Au₄Y₂Zn₅ in Fmmm, orthorhombic, neutral vacancy on the Zn sublattice (site 1 of 3), 33-site supercell
functional: PBEsol
DOS near EF (about ±0.4 eV): 0.371 states/eV per atom

AlCuRhTi in F-43m, cubic, Ga incorporated on the Al sublattice, substitution level 1/8
functional: PBEsol
DOS near EF (about ±0.4 eV): 0.692 states/eV per atom

wurtzite AlN in P63mc, Br substituting for N, 1 in 36
functional: rev-vdW-DF2
remark: doubtful: it includes the strain energy of another functional's geometry
ΔE_sub: 9.02 eV

MnO (manganese(II) oxide) in P4₂/mmc, tetragonal
functional: SevenNet-l3i5 (machine-learned potential)
cell volume per atom: 13.7 Å³ per atom
experimental value: MnO (Fm-3m): volume 10.97 Å³/atom (diffraction)

Al₉Ca₂La in R-3m, rhombohedral, Sr incorporated on the La sublattice, substitution level 1/4
functional: HSE06
ΔE_sub: 1.08 eV

Al₂Ga₂Pd₃Sr₂Zn in I2₁2₁2₁, orthorhombic
functional: LDA
remark: doubtful: it includes the strain energy of another functional's geometry
mixing enthalpy with respect to P-4m2 Sr₂Pd₃ZnGa₄ and P-4m2 Sr₂Pd₃ZnAl₄: -0.257 meV per atom

Ag₂Al₇La₂Sr in C2/m, monoclinic, neutral vacancy on the Al sublattice (6-fold site), 36-atom cell, μi = μi(pure element)
functional: r²SCAN+SOC
formation energy: 2.06 eV

Hf2Ga2Al in Fdd2, neutral Ga-on-Al antisite, 30-atom cell
functional: PBEsol
DOS near EF (about ±0.4 eV): 0.490 states/eV per atom

CaCu4Al8 in I4/mmm
functional: r2SCAN
unit cell dimension a: 8.772 Å
lattice parameter c: 5.100 Å
mass density: 4.317 g cm⁻³
average nearest-neighbor distance ⟨dNN⟩: 2.622 Å
average distance between Cu and its 10 nearest neighbours: 2.602 Å

La₂Pd₃Si₃ in Pmmn, orthorhombic, Pt incorporated on the Pd sublattice (site 1 of 3), substitution level 1/12
functional: BEEF-vdW
DOS near EF (about ±0.4 eV): 0.602 states/eV per atom

As₂Ga₃InN₂ in P3m1, trigonal, neutral vacancy on the As sublattice (next to 3 Ga and 1 In), 32-atom cell, μi = μi(pure element)
functional: r2SCAN
remark: doubtful
formation energy: 0.48 eV

MnAsSe in P21/c, (001) surface, 10.7 Å film
functional: PBEsol
vacuum work function: 4.85 eV

HgSSeZn in R3m, rhombohedral, neutral vacancy on the Zn sublattice, 28-site supercell
functional: r2SCAN
average outward displacement of the defect's nearest neighbors: 0.041 Å
maximum host-atom displacement Δr_max: 0.255 Å

VMnCoSi in F-43m
functional: r2SCAN
remark: doubtful: it includes the strain energy of another functional's geometry
formation energy from the elements: -0.41 eV/atom

Al3Ga2NP4 in P1
functional: GFN1-xTB (tight binding)
bulk elastic modulus: 73 GPa

Cl₄OsSc₄(110) surface in C2/c, monoclinic, film thickness 15.9 Å
functional: PBEsol
E_vac − E_VBM: 3.45 eV

AsTe₃Y₄ in Cmmm, orthorhombic, P incorporated on the As sublattice, substitution level 1/4
functional: r2SCAN
unit cell dimension a: 8.701 Å
length of lattice vector b: 12.19 Å
lattice parameter c: 4.254 Å
mean dopant-site bond length (CN = 6): 2.768 Å
ΔV/V (per-atom volumes): -0.381 %

La₃S₈Y₅ in R-3m, rhombohedral, neutral interstitial H, 32-atom cell, μi = μi(pure element)
functional: PBEsol
formation energy: -0.07 eV

GaInSb₂ in C222, orthorhombic, Cd incorporated on the In sublattice, substitution level 1/8
functional: r2SCAN
DOS near EF (about ±0.4 eV): 0.360 states/eV per atom

Al₂Au₄MgSc in R-3m, rhombohedral, neutral vacancy on the Mg sublattice, 32-atom cell, μi = μi(pure element)
functional: PET-OMat-S (machine-learned potential)
formation energy: 1.09 eV

As₆Mg₄Rh₇ in Im-3m, cubic, Mn incorporated on the Mg sublattice, substitution level 1/8
functional: HSE06
ΔE_sub: 0.51 eV

MoSe₄Zr in Cm, monoclinic, atomically thin sheet, 1-layer-thick film
functional: HSE03
theoretical bandgap energy: 0.64 eV

CoGaZr₄ in I422, tetragonal
functional: LDA
DOS near EF (about ±0.4 eV): 1.250 states/eV per atom

AgInTe2 in Pna21, (010) surface, 4.5 Å film
functional: MACE-MPA-0 (machine-learned potential)
surface formation energy: 0.21 J m⁻²

Co₆CuTi₅(001) surface in Immm, orthorhombic, film thickness 18.1 Å
functional: HSE06
DOS near EF (about ±0.2 eV): 0.465 states/eV per atom

Hf6O in R-3
functional: r2SCAN
unit cell dimension a: 5.550 Å
lattice parameter c: 15.29 Å

FeO₆Sb₂, (100)-oriented film, ca. 9 Å thick, outermost oxygen exchanged for selenium
functional: PBEsol
DOS near EF (about ±0.2 eV): 0.223 states/eV per atom
spin polarization around the Fermi energy: -62.07 %
largest on-site spin moment: 3.621 μ_B

2H-niobium disulfide, Au incorporated on the Nb sublattice, substitution level 1/8
functional: PET-OMAD-S (machine-learned potential)
remark: doubtful: it includes the strain energy of another functional's geometry
ΔE_sub: 4.48 eV

T′-lanthanum cuprate in I4/mmm, tetragonal, Au incorporated on the Cu sublattice, substitution level 1/5
functional: r2SCAN
unit cell dimension a: 4.023 Å
lattice parameter c: 12.59 Å
mean dopant-site bond length (CN = 4): 2.093 Å
ΔV/V (per-atom volumes): 1.305 %

NbO (niobium monoxide) in Pm-3m, cubic, (110) slab, film thickness 6.9 Å
functional: r2SCAN
theoretical bandgap energy: 0.00 eV
experimental value: bulk NbO (NaCl type, Pm-3m): band gap 0 eV (a metal, no gap)

Co₄In₅Ni(110) surface in P4/mmm, tetragonal, film thickness 4.4 Å
functional: r2SCAN
surface formation energy: 0.85 J m⁻²

Ag₅Pt₄ in I4/mmm, tetragonal, neutral vacancy on the Pt sublattice, 27-site supercell
functional: r²SCAN+SOC
DOS near EF (about ±0.4 eV): 0.588 states/eV per atom